DFT results

When BaTiS3 (hexagonal room-temperature phase, P63cm) is measured, the highest zone-centre phonon is 385 cm⁻¹ (300 K, polarized Raman).
Q: What does PBEsol give for barium titanium sulfide (R3m) (remark: without LO-TO splitting)?
A: The maximum zone-center phonon frequency (no LO-TO splitting) is 346 1/cm.

Task: estimate the PBEsol result for TaNbCN (Pmm2) (+1.2% biaxial strain in the (010) plane) (remark: without LO-TO splitting).
Answer: maximum zone-center phonon frequency (no LO-TO splitting) 619 1/cm

Q: What does Stillinger-Weber (force field) give for Zn4Te3Se (P-43m) (remark: without LO-TO splitting)?
A: The maximum zone-center phonon frequency (no LO-TO splitting) is 302 1/cm.

Task: estimate the SevenNet-l3i5 (machine-learned potential) result for Li2AuAl3O6 (C2/m) (remark: without LO-TO splitting).
Answer: maximum zone-center phonon frequency (no LO-TO splitting) 722 1/cm

Task: estimate the PET-OMAD-S+D3(BJ) (machine-learned potential) result for WMoSe4 (P-6m2) (-1.2% biaxial strain in the (0001) plane) (remark: without LO-TO splitting).
Answer: maximum zone-center phonon frequency (no LO-TO splitting) 363 1/cm

Task: estimate the PBEsol result for Al2PAs (Pm) (on the lattice of Ga2PAs) (remark: without LO-TO splitting).
Answer: maximum zone-center phonon frequency (no LO-TO splitting) 435 1/cm

Q: What does SevenNet-0 (machine-learned potential) give for PtCoNiSi6 (P3m1) (remark: without LO-TO splitting)?
A: The maximum zone-center phonon frequency (no LO-TO splitting) is 388 1/cm.

Task: estimate the PET-OMat-S (machine-learned potential) result for RuPbS4 (Cmmm) (remark: without LO-TO splitting).
Answer: maximum zone-center phonon frequency (no LO-TO splitting) 341 1/cm

In experiments on unstrained GaP (F-43m), the highest zone-centre phonon is 364.2 cm⁻¹ (far-infrared ellipsometry).
Task: estimate the PBEsol result for zinc-blende gallium phosphide (on the lattice of AlP) (remark: without LO-TO splitting).
Answer: maximum zone-center phonon frequency (no LO-TO splitting) 347 1/cm

Task: estimate the EAM (force field) result for 4H-copper (P6_3/mmc) (remark: without LO-TO splitting).
Answer: maximum zone-center phonon frequency (no LO-TO splitting) 269 1/cm

Task: estimate the MACE-MPA-0 (machine-learned potential) result for HfSiN2O (Cc) (remark: without LO-TO splitting).
Answer: maximum zone-center phonon frequency (no LO-TO splitting) 921 1/cm

Q: What does PBEsol give for InAlSb2 (P3m1) (remark: without LO-TO splitting)?
A: The maximum zone-center phonon frequency (no LO-TO splitting) is 305 1/cm.

Task: estimate the PBE result for mercury(I) oxide (Pn-3m) (on the lattice of Ag2O) (remark: doubtful; without LO-TO splitting).
Answer: maximum zone-center phonon frequency (no LO-TO splitting) 496 1/cm

Q: What does PBE+D3 give for CdSiN2 (R3m) (remark: without LO-TO splitting)?
A: The maximum zone-center phonon frequency (no LO-TO splitting) is 1063 1/cm.

Task: estimate the GFN1-xTB (tight binding) result for Ge3Si (P-4m2) (-2% biaxial strain in the (100) plane) (remark: without LO-TO splitting).
Answer: maximum zone-center phonon frequency (no LO-TO splitting) 343 1/cm

Task: estimate the LDA result for InGa2Sb3 (P3m1) (remark: without LO-TO splitting).
Answer: maximum zone-center phonon frequency (no LO-TO splitting) 217 1/cm